Computed values

Task: estimate the PET-OMAD-S (machine-learned potential) result for HfSi$_5$C$_6$ [R3] (remark: without LO-TO splitting).
Answer: highest phonon wavenumber at q = 0 (without LO–TO splitting) 847 cm-1

Task: estimate the SevenNet-0+D3(BJ) (machine-learned potential) result for Rb2AuF [R-3m] (remark: without LO-TO splitting).
Answer: highest phonon wavenumber at q = 0 (without LO–TO splitting) 149 cm-1

Q: What does PET-OMat-S (machine-learned potential) give for In5PAsSb3 [R3m] (remark: without LO-TO splitting)?
A: The highest phonon wavenumber at q = 0 (without LO–TO splitting) is 280 cm-1.

Q: What does MACE-MPA-0 (machine-learned potential) give for Sc2SeP [P63/mmc] (remark: without LO-TO splitting)?
A: The highest phonon wavenumber at q = 0 (without LO–TO splitting) is 311 cm-1.

Q: What does DFT (r2SCAN) give for Si7C [Pm] (on the lattice of Ge7C) (remark: without LO-TO splitting)?
A: The highest phonon wavenumber at q = 0 (without LO–TO splitting) is 609 cm-1.

Task: estimate the PET-OMat-S (machine-learned potential) result for MnGaGe [P4/nmm] (remark: without LO-TO splitting).
Answer: highest phonon wavenumber at q = 0 (without LO–TO splitting) 261 cm-1

Q: What does PET-MAD-S 1.6+D3(BJ) (machine-learned potential) give for AlClBr$_2$ [P1] (remark: without LO-TO splitting)?
A: The highest phonon wavenumber at q = 0 (without LO–TO splitting) is 407 cm-1.

Q: What does HISS give for Ga$_4$AlAs$_3$N$_2$ [C2] (at 12 GPa) (remark: without LO-TO splitting)?
A: The highest phonon wavenumber at q = 0 (without LO–TO splitting) is 695 cm-1.

Q: What does DFT (PBEsol) give for Nb$_2$Ni$_3$ [Immm] (on the lattice of Nb2Pt3) (remark: without LO-TO splitting)?
A: The highest phonon wavenumber at q = 0 (without LO–TO splitting) is 160 cm-1.

Q: What does DFT (r2SCAN) give for CoSi [Pnma] (+1.2% biaxial strain in the (001) plane) (remark: without LO-TO splitting)?
A: The highest phonon wavenumber at q = 0 (without LO–TO splitting) is 448 cm-1.
In experiments on unstrained CoSi (B20 cubic, P213), the highest zone-centre phonon is 423.4 cm⁻¹ (single crystal, 40 K, inelastic neutron scattering).

Task: estimate the HISS+SOC result for hexagonal perovskite barium nickelate (under uniaxial strain of -1% in the [0001] direction) (remark: without LO-TO splitting).
Answer: highest phonon wavenumber at q = 0 (without LO–TO splitting) 704 cm-1

Task: estimate the MACE-MPA-0 (machine-learned potential) result for Ti$_2$N [P$\bar{3}$m1] (+1.2% shear strain between [11-20] and [1-100]) (remark: without LO-TO splitting).
Answer: highest phonon wavenumber at q = 0 (without LO–TO splitting) 499 cm-1

Q: What does HISS give for BaLaPd$_2$Sb$_2$ [P$\bar{3}$m1] (remark: without LO-TO splitting)?
A: The highest phonon wavenumber at q = 0 (without LO–TO splitting) is 185 cm-1.

Task: estimate the DFT (r2SCAN) result for ScBiO$_3$ [Cc] (-1.5% biaxial strain in the (100) plane) (remark: without LO-TO splitting).
Answer: highest phonon wavenumber at q = 0 (without LO–TO splitting) 677 cm-1

Task: estimate the DFT (r2SCAN) result for BaScSiF [P4/nmm] (+1.5% biaxial strain in the (100) plane, other dimensions held) (remark: without LO-TO splitting).
Answer: highest phonon wavenumber at q = 0 (without LO–TO splitting) 311 cm-1

Q: What does hybrid DFT (HSE06) give for VPd$_2$Au [P4/mmm] (-1.5% uniaxial strain along [100]) (remark: without LO-TO splitting)?
A: The highest phonon wavenumber at q = 0 (without LO–TO splitting) is 268 cm-1.

Task: estimate the DFT (r2SCAN) result for RbTlPb$_2$Cl$_6$ [R3] (on the lattice of KTlPb2Cl6) (remark: without LO-TO splitting).
Answer: highest phonon wavenumber at q = 0 (without LO–TO splitting) 246 cm-1

Q: What does rVV10 give for VMoSe3Te [P3m1] (remark: without LO-TO splitting)?
A: The highest phonon wavenumber at q = 0 (without LO–TO splitting) is 315 cm-1.

Task: estimate the DFT (PBEsol) result for LaIrSi3 [I4mm] (remark: without LO-TO splitting).
Answer: highest phonon wavenumber at q = 0 (without LO–TO splitting) 385 cm-1

Q: What does DFT (PBEsol) give for chalcopyrite BeGeN$_2$ (remark: without LO-TO splitting)?
A: The highest phonon wavenumber at q = 0 (without LO–TO splitting) is 762 cm-1.

Q: What does DFT (PBEsol) give for Ta$_2$PdSi$_2$ [Immm] (remark: without LO-TO splitting)?
A: The highest phonon wavenumber at q = 0 (without LO–TO splitting) is 504 cm-1.

Q: What does PET-OMat-S+D3(BJ) (machine-learned potential) give for alpha-Bi$_2$SeO$_5$ (remark: without LO-TO splitting)?
A: The highest phonon wavenumber at q = 0 (without LO–TO splitting) is 777 cm-1.

Task: estimate the DFT (LDA) result for CaMgS$_2$ [Cmcm] (remark: without LO-TO splitting).
Answer: highest phonon wavenumber at q = 0 (without LO–TO splitting) 379 cm-1

Task: estimate the HSE12 result for Cr$_3$Rh [Pm$\bar{3}$m] (remark: without LO-TO splitting).
Answer: highest phonon wavenumber at q = 0 (without LO–TO splitting) 312 cm-1